DFT results

## trirutile nickel tantalate
DD-RSH-CAM results
calculated largest spacing between adjacent energy levels near the Fermi level: 5.107 eV
calculated highest occupied to lowest unoccupied eigenvalue gap: 5.107 eV
largest atomic spin magnetic moment: 1.851 Bohr magnetons
experiment: ordered moment 1.93 μB (tri-rutile, for Ni, 2 K, neutron powder diffraction)

## tetragonal CsRbBrI [P4/mmm]
HSE06 results
calculated largest spacing between adjacent energy levels near the Fermi level: 4.803 eV
calculated highest occupied to lowest unoccupied eigenvalue gap: 4.803 eV

## tetragonal ordered In0.4Al0.6P [I-4m2], S-for-P substitution (S(P)) (next to 4 In), site fraction 1/25
HSE06 results
calculated largest spacing between adjacent energy levels near the Fermi level: 2.146 eV
calculated highest occupied to lowest unoccupied eigenvalue gap: 0.000 eV

## ZrP2O6F2, Cl-for-F substitution (Cl(F)) in a sheet, site fraction 1/6
HSE06 results
calculated largest spacing between adjacent energy levels near the Fermi level: 6.105 eV
calculated highest occupied to lowest unoccupied eigenvalue gap: 6.105 eV

## wolframite-type GaTaO4 [P2/c], P substituting for Ga, 1 in 4
DD-r2SCANH results
calculated largest spacing between adjacent energy levels near the Fermi level: 3.384 eV
calculated highest occupied to lowest unoccupied eigenvalue gap: 3.384 eV
experiment: undoped GaTaO4 (P2/c): band gap 4.61 eV (powder, diffuse reflectance)

## Sn3GeSi2N8 [R3m]
HSE06 results
calculated largest spacing between adjacent energy levels near the Fermi level: 2.412 eV
calculated highest occupied to lowest unoccupied eigenvalue gap: 2.412 eV

## monoclinic Ca2CrPO7 [Cm], neutral Ca monovacancy (V(Ca)), 33-site supercell
HISS results
remark: doubtful
calculated largest spacing between adjacent energy levels near the Fermi level: 1.677 eV

## trigonal Hf2TiS4Se2 [P-3m1]
PBE0 results
calculated largest spacing between adjacent energy levels near the Fermi level: 1.468 eV
calculated highest occupied to lowest unoccupied eigenvalue gap: 1.468 eV